With PBE+D3(BJ), we obtain for a neutral S vacancy in InGaSSe [P-6m2] (32-atom cell, from the pure elements) (remark: doubtful) a formation energy of 3.3 eV.

With PBE, we obtain for Hf on the Zr site in B1 ZrN (substituted fraction x = 1/16) an a-axis length of 4.593 angstrom, a mean dopant-site bond length (CN = 6) of 2.257 angstrom and a volume change per atom of -0.228 %.

Calculations on Br substituting for Se (site 1 of 5) in MnZn4Se5 [R3m] (20% Br) with PBE (remark: doubtful: the moment doesn't fit the electron count, so bands are partly filled on this k-mesh) yield a total spin moment ms of the cell of 4.152 Bohr magnetons and a max. atomic spin moment ms of 3.805 Bohr magnetons.

With MACE-MPA-0 (machine-learned potential), we obtain for MgCd4Se5 [I-4m2] a ΔEf of -0.8 eV atom⁻¹.

With r²SCAN, we obtain for neutral Sb on the P site in Al4PSbAs2 [I-4] (32-atom simulation cell, with respect to the elemental phases) a formation energy of 1.1 eV.

With r²SCAN, we obtain for the (100) surface of Ca3H2I4 [I4/mmm] (8.9 Å film) a calculated minimum direct band gap of 3.752 eV.

Calculations on the (100) surface of HfZrTi2O8 [I-4m2] (3.4 Å film) with PBE yield an average nearest-neighbor distance of 1.870 angstrom, a z_max − z_min of the slab's atomic positions of 2.510 angstrom and a shortest interatomic distance of 1.838 angstrom.

Calculations on cubic SrF2 with LDA (VWN) yield a hole conductivity effective mass (directional harmonic mean) of 2.128 m₀.

Calculations on In3GaP2As2 [Pm] with PBEsol yield an aggregate shear-wave velocity VS of 2.457 km s⁻¹ and a θD from the mean sound velocity of 278.0 K.

Calculations on the (11-20) surface of MoIr [P-6m2] (9.6 Å film) with PBE (remark: doubtful: it includes the strain energy of another functional's geometry) yield an E_surf of 3.0 J/m2.

Calculations on Hf3VSi4Ge4 [C222] with LAK (remark: doubtful: it includes the strain energy of another functional's geometry) yield a ΔEf of -0.2 eV atom⁻¹.

With PBEsol, we obtain for a neutral Sb vacancy in Cd2Sb2O7 [Fd-3m] (44-atom cell) a mean outward relaxation of the nearest neighbours around the defect of -0.122 angstrom and a maximum host-atom displacement Δr_max of 0.640 angstrom.

Calculations on SnCSi4 [Cm] with PBE yield an average DOS within approximately ±0.4 eV of the Fermi level of 0.161 states/eV per atom.

With PBE, we obtain for B on the C site in 211 MAX phase Zr2AlC (substituted fraction x = 1/8) (remark: doubtful: it includes the strain energy of another functional's geometry) a substitution energy of 1.3 eV.

With PET-OMat-S (machine-learned potential), we obtain for the (11-20) surface of PtPdSi4 [R-3m] (4.4 Å film) an E_surf of 0.9 J/m2.

In the lab, GaSe (P-6m2) shows an ionisation energy of 5.4 eV (ultraviolet photoemission in ultrahigh vacuum). Calculations on a sheet of delta-GaSe (3-layer slab) with HSE06@PBE yield an ionization potential (IP) of 5.7 eV.